Computed values

r²SCAN predicts that MgZr3N (P3m1) has a heat of formation of -0.7 eV per atom. r²SCAN predicts that B8 Hf5 Zn1 (No. 166) has a heat of formation of -0.9 eV per atom. r²SCAN predicts that B2 Co5 Fe8 (No. 141) has a heat of formation of -0.2 eV per atom. r²SCAN gives Hf2InB (P63/mmc) a heat of formation of -0.5 eV per atom. r²SCAN gives Mg3Zn2In5N5S5 (Pmc21) a heat of formation of -0.7 eV per atom. r²SCAN predicts that Bi2 Ge1 O5 (No. 36) has a heat of formation of -1.5 eV per atom. r²SCAN gives In2 O6 Sn1 Zn1 (No. 73) a heat of formation of -1.8 eV per atom. r²SCAN+rVV10 predicts that WTe3O12 (P-1) has a heat of formation of -1.3 eV per atom. r²SCAN gives C1 W1 (No. 109) a heat of formation of -0.2 eV per atom. As measured, C1 W1 (P-6m2) has a formation enthalpy of -38.07 kJ/mol, or -0.1973 eV/atom (298 K). r²SCAN gives Co1 Hf1 Ir3 Re3 (No. 187) a heat of formation of -0.1 eV per atom. r²SCAN predicts that Cu2 O1 Ti2 Zr2 (No. 139) has a heat of formation of -0.9 eV per atom. r²SCAN+rVV10 gives C2 N1 Ta4 (No. 164) a heat of formation of -0.9 eV per atom. r²SCAN gives Hf1 Li2 O4 Sr1 (No. 121) a heat of formation of -2.9 eV per atom. r²SCAN gives Ni5 Si2 Zn1 (No. 65) a heat of formation of -0.4 eV per atom. r²SCAN predicts that F6 Li2 Lu1 Na1 (No. 146) has a heat of formation of -3.5 eV per atom. r²SCAN gives BiGaGe7O18 (P42nm) a heat of formation of -1.7 eV per atom. r²SCAN predicts that Au1 In1 Ta6 (No. 123) has a heat of formation of 0.0 eV per atom. r²SCAN gives Al5 Mo1 O9 (No. 147) a heat of formation of -3.1 eV per atom. r²SCAN predicts that ScTi3Fe4Sb4 (P-43m) has a heat of formation of -0.4 eV per atom. r²SCAN+rVV10 predicts that Sc5Ti6B10C6 (P-3m1) has a heat of formation of -0.9 eV per atom. r²SCAN gives B2 TiCo (Pm-3m) a heat of formation of -0.4 eV per atom. Measurements on it find a formation enthalpy of -82.6 kJ/mol (298 K, direct synthesis calorimetry). r²SCAN gives Ga1 Pr1 Pt4 (No. 187) a heat of formation of -0.9 eV per atom. r²SCAN gives C2 N1 Ti5 (No. 166) a heat of formation of -1.0 eV per atom.